Simulation summary

At the r²SCANh level, zinc diphosphide (P4<sub>1</sub>2<sub>1</sub>2) shows an atomic volume of 19.7 Å3/atom. Experiment gives it a volume of 19.82 Å³/atom (diffraction).
At the r2SCAN meta-GGA level, the Mo<sub>2</sub>N<sub>4</sub>Zr (2 2 -1) surface (Cc) (remark: may be polar) shows a surface energy σ of 2.64 J/m^2.